Simulation summary

compound; symmetry; functional; remark; formation energy per atom [eV atom⁻¹]; measured
Ti2Ru3Sb2; #160; PET-MAD-S 1.6 (machine-learned potential); -; -0.60; -
VCr7; #139; AM05; -; -0.04; -
Ag3AsO4; #161; MACE-MPA-0 (machine-learned potential); -; -0.76; Ag3AsO4 (P-43n): formation enthalpy = -634 kJ/mol, or -0.821 eV per atom (at 298 K)
Mo3Ir2Cu3; #38; r2SCAN-L; doubtful: it includes the strain energy of another functional's geometry; 0.15; -
Hg2AlGa3Se4; #8; r2SCAN; -; -0.56; -
Ca2SiO4; Pbam; PBEsol; -; -2.91; Ca2SiO4 (larnite, P21/c): formation enthalpy = -2307 kJ/mol, or -3.4158 eV/atom (298 K)
CdSe; #194; LDA; -; -0.41; CdSe (P63mc): formation enthalpy = -32.6 kcal/mol, or -0.707 eV/atom (300 K)
Mn2InAl; #123; AM05; doubtful: it includes the strain energy of another functional's geometry; 0.05; -